First-principles data

CoPtNi2Si4 (space group Pmm2) | PET-OMat-S (machine-learned potential) | polycrystalline shear modulus in the Voigt-Reuss-Hill approximation: 59.66 GPa | VRH-averaged elastic modulus E: 161.3 GPa | isotropic Poisson ratio (VRH): 0.351 | longitudinal wave speed c_L in a polycrystal: 5.668 km s⁻¹ | transverse sound velocity v_t of the polycrystalline aggregate: 2.712 km s⁻¹ | Debye characteristic temperature from elastic data: 392.5 K
Cs2TlCl5 (space group I4mm), under uniaxial strain of +1.5% in the [110] direction | HLE16 | effective mass of electrons: 1.36 mₑ
Sc4Bi3Se (space group Pm-3m), ordered Immm structure with 50% unlike-atom pairs | SevenNet-0 (machine-learned potential) | heat of formation: -0.91 eV/atom
TaNb2W4Ti (space group R-3m) | MACE-MPA-0 (machine-learned potential) (remark: without LO-TO splitting) | highest-frequency Γ mode without LO–TO splitting: 286 cm⁻¹
InAl2GaAs2Sb2 (space group Cm) | SCAN+rVV10 | theoretical min. direct gap: 0.640 eV
platinum monoboride (space group R-3m) | r2SCAN | density of states within about 0.2 eV of the Fermi energy: 0.170 states/eV per atom | average band velocity magnitude at E_F: 4.157 10⁵ m/s
Y5AuIn4 (space group P4/mmm) | BLYP | density of states within about 0.2 eV of the Fermi energy: 0.700 states/eV per atom
Fe2Co3PtNi2 (space group Cmmm) | HSE06 (remark: doubtful: it includes the strain energy of another functional's geometry) | heat of formation: -0.25 eV/atom
Ga2Al3P5 (space group Cm), under uniaxial strain of +1.5% in the [100] direction | PBEsol | E_onset (α = 10 μm⁻¹): 2.911 eV | reflectivity at 589 nm: 31.74 % | 589 nm refractive index: 3.580 | extinction coefficient k at 589 nm: 0.013 | 193 nm refractive index: 1.189 | extinction coefficient k at 193 nm: 2.736
HfZr2TiS8 (space group C222) | MS1 | heat of formation: -1.45 eV/atom
4H-germanium, under uniaxial strain of +2% in the [0001] direction | SOGGA | atomic volume: 22.8 Å3/atom [experiment: unstrained Ge (Fd-3m): volume = 22.63 Å³/atom (diffraction)]
Mg2HgZnTe4 (space group Pm) | PBEsol | atomic volume: 32.2 Å3/atom
RbAuF4 (space group P4/mmm) | HSE06 | theoretical E_gap: 0.00 eV
Au3NbSe3Te (space group R3m) | SCAN (remark: doubtful: it includes the strain energy of another functional's geometry) | heat of formation: -0.39 eV/atom
SnGeSSe (space group P21/m) | B3LYP | theoretical min. direct gap: 2.155 eV
CuTi2Sb3 (space group P-4m2), +5.4% shear strain between [100] and [001] | r2SCAN | density of states within about 0.2 eV of the Fermi energy: 0.681 states/eV per atom | strain-induced change in total energy: 7.826 meV per atom | σ_shear: 2.336 GPa
Cs2SnBrCl3I2 (space group Aem2) | r2SCAN | heat of formation: -1.54 eV/atom
wurtzite-derived Zn2PN3 | PBEsol | hole conductivity effective mass (directional harmonic mean): 0.835 mₑ
MgHg2S3 (space group P-3m1) | r2SCAN | density: 7.187 g/cm^3 | average nearest-neighbor distance: 2.691 Å | a: 3.842 Å | length of lattice vector c: 9.430 Å | ⟨d⟩ from the S site to its 6 NNs: 2.720 Å
Co2Ni3Pt3Al4 (space group Pm), at 15 gigapascals | v2-sregTM | net spin moment: 0.23 Bohr magnetons per atom
Zn5SeTe4 (space group I-4m2) | HSE06 | theoretical E_gap: 2.04 eV
Zn5STe4 (space group R-3m) | r2SCAN (remark: doubtful) | density of states within about 0.2 eV of the Fermi energy: 0.332 states/eV per atom
Al7PAs6 (space group R3m), +2% biaxial strain in the (0001) plane | PET-MAD-S 1.6 (machine-learned potential) | strain-induced change in total energy: 8.897 meV per atom | ⟨σ_∥⟩ (tension positive): 3.023 GPa
Ga4NPAs2 (space group I-42m) | GFN1-xTB (tight binding) | atomic volume: 20.5 Å3/atom